DFT results

With DFT (r2SCAN), we obtain for TiTc3 (space group P4/mmm, no. 123) a cell volume per atom of 14.5 Å^3/atom.
Calculations on Sc2Hf3Ti7N12 (space group Cmmm, no. 65) with DFT (r2SCAN) yield a cell volume per atom of 10.4 Å^3/atom.
Calculations on Tb4Si3O12 (space group I-43d) with DFT (r2SCAN) yield a cell volume per atom of 13.1 Å^3/atom.
Measurements on PbBiO2Cl (Cmcm) find a volume of 19.49 Å³/atom (diffraction). Calculations on PbBiO2Cl (space group Cmcm) with r²SCAN+rVV10 yield a cell volume per atom of 19.3 Å^3/atom.
When Ag2ZnSiO4 (Pc) is measured, the volume is 12.98 Å³/atom (diffraction). With DFT (r2SCAN), we obtain for Ag2ZnSiO4 (space group C222, no. 21) a cell volume per atom of 14.0 Å^3/atom.
With r²SCAN+rVV10, we obtain for HgCd2 (space group Fmm2, no. 42) a cell volume per atom of 22.2 Å^3/atom.
With r²SCAN+U, we obtain for Tl3CoF6 (space group R-3m, no. 166) a cell volume per atom of 18.9 Å^3/atom.
With DFT (r2SCAN), we obtain for BaCu2 (space group P-3m1, no. 164) a cell volume per atom of 32.1 Å^3/atom.